[DFT-PBEsol] Lu2Si2O7 [C2/m], at 16 GPa: calculated bandgap energy = 4.64 eV; vs measured: Lu2Si2O7 (C2/m) at ambient pressure: optical gap = 7.15 eV (10 K, exciton peak in synchrotron VUV luminescence excitation)
[DFT (LDA)] ordered Ta0.5Nb0.5Co3Al2 [I4/mmm], (001) plane strained biaxially by -2.25%: calculated bandgap energy = 0.00 eV